First-principles data

Formula; Space group; Case; Functional; Remark; Average volume per atom [A^3/atom]; expt.
ZrTiZnGa; I-4m2; -; r2SCAN meta-GGA; -; 16.9; -
δ-titanium(II) hydride; Fm-3m; +2% [110] uniaxial strain; PET-MAD-S 1.6 (machine-learned potential); -; 7.2; unstrained TiH2 (Fm-3m): volume 7.42 Å³/atom (diffraction)
NiTaF6; Fm-3m; -; DFT-LDA; doubtful; 15.5; -
VReFe4; F-43m; biaxially strained by +1% in the (001) plane; MACE-MPA-0 (machine-learned potential); -; 12.1; -